First-principles data

Bi<sub>3</sub>SiS<sub>6</sub> in Cmc2<sub>1</sub> | r2SCAN+rVV10 | total magnetic moment per atom: 0.0 μ_B/atom
PtSn<sub>4</sub> in Ccce | GGA-PBEsol | V/N: 23 Å3/atom; vs lab value: volume = 23.39 Å³/atom (diffraction)
ordered Mg<sub>0.2</sub>Zn<sub>0.8</sub>S in I-4, temperature: 300 | Boltzmann equation in r2SCAN | r2SCAN BTE lattice thermal conductivity at room temperature, averaged over x, y and z: 20.06 W m⁻¹ K⁻¹ | κ<sub>lat</sub> along the lowest-conductivity axis (T = 300 K, r²SCAN): 19.56 W m⁻¹ K⁻¹ | ratio of the largest to the smallest principal lattice thermal conductivity at room temperature calculated with r2SCAN: 1.04 | mode-averaged phonon linewidth normalized by frequency at room temperature with the r2SCAN meta-GGA: 1.5 % | ratio of coherence conductivity κ<sub>c</sub> to total lattice thermal conductivity κ<sub>L</sub> at room temperature (BTE with the r2SCAN functional): 0.82 %
CdBeS2 in Pna21 | r2SCAN+rVV10 | total magnetic moment per atom: 0.0 μ_B/atom
GaAlO3 in Pna21 | Boltzmann equation in r2SCAN | ratio of coherence conductivity κ<sub>c</sub> to total lattice thermal conductivity κ<sub>L</sub> at room temperature (BTE with the r2SCAN functional): 17.34 % | max/min LTC anisotropy at room temperature (DFT-r2SCAN + BTE): 1.23 | lattice thermal conductivity along the least conductive direction at room temperature (BTE, r2SCAN): 3.95 W m⁻¹ K⁻¹ | mean ratio of phonon line width to phonon frequency at room temperature (DFT-BTE, r2SCAN): 1.73 % | mean phonon thermal conductivity at room temperature calculated with the r2SCAN functional: 4.29 W m⁻¹ K⁻¹
BaPt in Cmcm | r²SCAN | total magnetic moment per atom: 0.0 μ_B/atom
Cs<sub>2</sub>KMoBr<sub>6</sub> in Fm-3m | r2SCAN+U+rVV10 | calculated Kane parameter E<sub>p</sub> for the transition across the lowest direct bandgap: 0.00 eV | calculated energy of the absorption threshold above the fundamental gap: 0.78 eV
Li2Cd5O5 in Amm2 | r²SCAN | ΔH<sub>f</sub>: -1.3 eV atom⁻¹
ordered Mg<sub>0.8</sub>Hg<sub>0.2</sub>S in R-3m | G0W0 with spin-orbit coupling | calculated E<sub>gap</sub>: 2.1 eV
Bi2MgO6 in P42/mnm | r²SCAN | ΔH<sub>f</sub>: -1.4 eV atom⁻¹
Y<sub>11</sub>Ge<sub>10</sub> in I4/mmm | r²SCAN | intermediate-to-maximum principal plasma frequency ratio: 1 | solar absorptivity of a planar surface: 51 % | visible light transmittance of a film 10 nm thick: 24.5 % | plasmonic quality factor −ε<sub>1</sub>/ε<sub>2</sub> at 555 nm: 0.00 | optical reflectance for 555 nm light: 48 % | difference in reflectivity between polarization directions at a wavelength of 555 nm: 5 points
NdCd6 in I4/mmm | r²SCAN | ΔH<sub>f</sub>: -0.2 eV atom⁻¹